PBE+U predicts that AgCuCoO₂ in Pnma has a magnetic moment of 0.55 Bohr magnetons per atom.
PBEsol gives Hf3Ge3N8 in R3 a unit cell dimension a of 10.01 Å, a c lattice constant of 6.443 Å, a crystal density of 7.707 g/cm³ and an average distance from each atom to its closest neighbor of 1.902 Å.
PBE predicts that AlB2-type YB₂ (biaxial ε∥ = -2%, (0001) plane) has a unit cell dimension a of 3.230 Å, a c lattice constant of 3.893 Å, a crystal density of 5.218 g/cm³, an average distance from each atom to its closest neighbor of 2.142 Å, a distance from boron to the closest atom in its first coordination shell of 1.865 Å and a maximum distance from B to its first-shell neighbors of 1.865 Å. In the lab, unstrained YB2 (AlB2 type, P6/mmm) shows a = 3.29, c = 3.835 Å and a density of 5.07 g/cm³ (X-ray density).
Stillinger-Weber (force field) gives Cd₅S₂Se₂Te in I-4m2 (uniaxial [001] strain of -4.5%) a cell volume per atom of 27.2 Å³ per atom.
LDA gives Ca₃P₂ in P-3m1 a CBM effective mass of 0.60 m0.
PBE gives Sr₂TiNbO₆ in P4/mmm (biaxial ε∥ = -2%, (001) plane) a strain perpendicular to the (001) plane of 1.213 %.
PBE gives MgLu4Ni in F-43m a unit cell dimension a of 13.32 Å. As measured, MgLu4Ni (F-43m) has a = 13.367 Å (X-ray diffraction).
PBE+D3(BJ) gives LiGaS₂ in Pmmm (using the LiAlS₂ cell parameters) (remark: doubtful: the gap is so narrow that the bands may be crossed or inverted) a computed lowest direct band-gap energy E_dir of 0.291 eV. In experiments on unstrained LiGaS2 (orthorhombic Pna21), the band gap is 4.15 eV (single crystal, optical absorption).
PET-OMat-S (machine-learned potential) predicts that Ge₃Sn₂SiN₈ in Pm (uniaxial [100] strain of +2%) has a cell volume per atom of 13.8 Å³ per atom.
PBEsol predicts that an ultrathin sheet of WMoS₂Te₂ has a unit cell dimension a of 3.316 Å, a lattice constant b of 5.745 Å, an average distance from each atom to its closest neighbor of 2.503 Å and an out-of-plane distance between the outermost atoms of 3.381 Å.
LAK predicts that CaSrZr2O6 in P4/mmm has a computed bandgap of 3.99 eV.
LDA predicts that InCu2 in P6/mmm (on the lattice of LaCu2) has an average DOS within approximately ±0.2 eV of the Fermi level of 0.397 states/eV per atom and a Fermi velocity averaged over the Fermi surface of 9.670 10⁵ m/s.